| Crystal | Space group | System | Method | Remark | Result | experiment |
|---|---|---|---|---|---|---|
| tetragonal NaNbO₂S | P4/mmm, #123 | at 10 GPa | SCAN | doubtful | me* 0.26 mₑ | - |
| orthorhombic BiCoO₂S | Pmm2, #25 | at 4.5 GPa | rev-vdW-DF2 | - | average volume per atom 14 Å³ per atom | - |
| tetragonal BaZrO₃ | I4/mcm, #140 | - | HSE06@PBE | - | calculated electronic band gap 5.1 eV | BaZrO3 (perovskite, Pm-3m): band gap = 5.0 eV (powder, optical spectroscopy) |
| 2H-CuAlO₂ | - | -3.6% biaxial strain in the (0001) plane, other dimensions held | rigid-ion Morse (force field) | - | frequency of the lowest Γ-point optical mode (negative values denote imaginary frequencies) -102.0 cm⁻¹ | - |
| WMoO6 | Imma | +3.6% uniaxial strain along [001], other dimensions held | LDA | - | ⟨dNN⟩ 1.810 angstrom; shortest bond length from W to its first coordination sphere 1.741 angstrom; longest center-to-vertex distance in the W coordination polyhedron 1.895 angstrom | - |
| GaScAl2O6 | R3 | +2% biaxial strain in the (0001) plane | PET-MAD-S 1.6 (machine-learned potential) | - | average volume per atom 10 Å³ per atom | - |
| AlN | - | +1% biaxial strain in the (0001) plane | GW (G₀W₀@LDA) | - | calculated electronic band gap 5.7 eV | unstrained AlN (hexagonal, P63mc): band gap = 5.9 eV (293 K) |
| trigonal ordered MgSe₀.₇₅Te₀.₂₅ | P3m1, #156 | +0.8% uniaxial strain along [1-100] | PBEsol | - | average volume per atom 28 Å³ per atom | - |
| orthorhombic Pb₃HfTi₂O₉ | Cmmm, #65 | - | r²SCAN+rVV10 | doubtful | hole conductivity effective mass (directional harmonic mean) 0.490 mₑ | - |
| Pb3GeSn2 | I-4m2 | at 3 GPa | LDA | - | mean density of states in a window of roughly ±0.2 eV centred on EF 0.144 states/eV per atom | - |
| orthorhombic ordered Sn₀.₅Ge₀.₅Te₂ | Cmmm, #65 | - | MACE-MPA-0 (machine-learned potential) | doubtful: it relaxed to a cell whose proportions differ from the given one's by over 8% | average volume per atom 34 Å³ per atom | - |
| L12 LaPb3 | Pm-3m | - | PBE | doubtful | ⟨vF⟩ 5.162 10⁵ m/s | - |